- β-quartz SiO<sub>2</sub>, under uniaxial strain of +1.2% in the [1-100] direction: HSE06@PBE computed electronic band gap 7.36 eV [measured: unstrained SiO2 (hexagonal, P3121): band gap = 8.9 eV (direct)]
- tetragonal TaP<sub>4</sub> [No. 123]: rev-vdW-DF2 computed electronic band gap 0.00 eV
- cubic SrZrO<sub>3</sub>: WC bulk modulus K 164 GPa [measured: SrZrO3 (Pnma): bulk modulus = 157 GPa (powder, quoted from McKnight et al. and Knight and Bull)]
- cubic PbTiO3 [Pm-3m], started as Pm-3m: rVV10 heat of formation -2.54 eV atom⁻¹ [measured: PbTiO3 (P4mm): formation enthalpy = -1191 kJ/mol (single crystal, 298 K, Knudsen effusion mass spectrometry with DSC heat capacities)]
- orthorhombic TaW<sub>2</sub> [No. 69]: DFT (PBEsol) heat of formation -0.07 eV atom⁻¹
- monoclinic Hf<sub>2</sub>TiTaO<sub>8</sub> [No. 3]: DFT (PBEsol) mean distance between the tantalum site and the 6 closest atoms 1.995 angstrom
- triclinic ordered Na<sub>0.5</sub>Li<sub>0.5</sub>YS<sub>2</sub> [No. 1], ordered, space group Cm: MACE-MPA-0+D3(BJ) (machine-learned potential) atomic volume 20.6 A^3/atom
- Cr2As [P4/nmm]: DFT (PBEsol) (remark: doubtful) net spin moment 0.21 μ_B/atom
- trigonal NbTa<sub>2</sub>ReTe<sub>8</sub> [No. 156]: rev-vdW-DF2 (remark: doubtful) lattice constant c 27.28 angstrom
- hexagonal K<sub>3</sub>P [No. 194]: DFT (PBE) (remark: doubtful: the gap is so narrow that the bands may be inverted) hole conductivity effective mass (directional harmonic mean) 1.628 m0
- B2 ScAl [Pm-3m]: r2SCAN meta-GGA elastic tensor component C<sub>44</sub> 98.39 GPa, Poisson's ratio (Voigt–Reuss–Hill average) 0.260
- orthorhombic ordered W<sub>0.25</sub>Mo<sub>0.75</sub> [No. 51], under uniaxial strain of +2.4% in the [001] direction: DFT (PBEsol) atomic volume 15.6 A^3/atom
- tetragonal Sr<sub>2</sub>ZrRuO<sub>6</sub> [No. 123], initial structure: P4/mmm: MACE-MPA-0 (machine-learned potential) heat of formation -2.62 eV atom⁻¹
- Ag3In [P-3m1]: DFT (PBEsol) unit cell dimension a 3.011 angstrom, lattice constant c 9.263 angstrom, mass density 10.01 g/cm³, ⟨d<sub>NN</sub>⟩ 2.866 angstrom
- rhombohedral ordered In<sub>0.6</sub>Ga<sub>0.4</sub>P [No. 160], uniaxially strained by +1.5% along [11-20], zero transverse strain: GFN1-xTB (tight binding) E<sub>strain</sub> 1.866 meV/atom, uniaxial tensile stress (negative in compression) 1.619 GPa
- cubic CsPbBr<sub>3</sub>, under uniaxial strain of -1% in the [110] direction: DFT (PBEsol) (remark: without LO-TO splitting) highest phonon wavenumber at q = 0 (without LO–TO splitting) 96 cm-1